Calculated properties

InNi2Sb (Fm-3m, cubic) was studied in GGA-PBE, where its atomic volume equals 16 Å3/atom. Within r²SCAN, ordered PbTe0.5S0.5 (R-3m, rhombohedral) (-1.5% biaxial strain parallel to (0001)) is found to have an atomic volume of 30 Å3/atom. ordered Hf0.5Zr0.5S2 (I-4m2, tetragonal) was studied in PET-OMat-S (machine-learned potential), where its atomic volume equals 24 Å3/atom. L12 Fe3Pt (Pm-3m, cubic) was studied in EAM (force field), where its atomic volume equals 12 Å3/atom. As measured, Fe3Pt (Pm-3m) has a volume of 14.49 Å³/atom (diffraction). Within r²SCAN, PbSnTe2 (Pmma, orthorhombic) (+1% biaxial strain parallel to (001)) is found to have an atomic volume of 35 Å3/atom. H6HfPb (R-3m, rhombohedral) was studied in PET-OMat-S (machine-learned potential), where its atomic volume equals 9 Å3/atom. Within GGA-PBE, NbO3Sr (Imma, orthorhombic) (pressurized to 5 GPa) is found to have an atomic volume of 13 Å3/atom. In experiments on NbO3Sr (Pnma) at ambient pressure, the volume is 13.07 Å³/atom (diffraction). ordered Sc0.5Al0.5N (R-3m, rhombohedral) (+2.4% biaxial strain parallel to (10-10)) was studied in GGA-PBE, where its atomic volume equals 10 Å3/atom. Within GGA-PBEsol, rock salt titanium mononitride is found to have an atomic volume of 9 Å3/atom. In the lab, TiN (Fm-3m) shows a volume of 9.49 Å³/atom (diffraction). Within r2SCAN+rVV10, ordered Ga0.5Al0.5Sb (P-4m2, tetragonal) is found to have an atomic volume of 29 Å3/atom. Within SevenNet-l3i5+D3(BJ) (machine-learned potential), ordered Ge0.5Si2.5N4 (I-4, tetragonal) (+1% biaxial strain parallel to (110)) is found to have an atomic volume of 10 Å3/atom. Within GGA-PBE, Ruddlesden-Popper Ba2O4Ru (uniaxial strain ε = +2% along [100]) is found to have an atomic volume of 16 Å3/atom. Within GFN1-xTB (tight binding), N4NbTi2V (R3m, rhombohedral) (-3% biaxial strain parallel to (10-10)) (remark: doubtful: it relaxed to a cell whose proportions differ from the given one's by over 8%) is found to have an atomic volume of 8 Å3/atom. anti-K2NiF4-type Ca4OSb2 was studied in PET-OMAD-S (machine-learned potential), where its atomic volume equals 25 Å3/atom. Experimentally, it has a volume of 25.53 Å³/atom (diffraction). cubic perovskite KNiF3 (Pm-3m) (-1.5% biaxial strain in the (001) plane) was studied in GGA-PBE, where its atomic volume equals 13 Å3/atom. Within GGA-PBEsol, MgZn3O4 (P-43m) (+3% uniaxial strain along [001]) is found to have an atomic volume of 12 Å3/atom.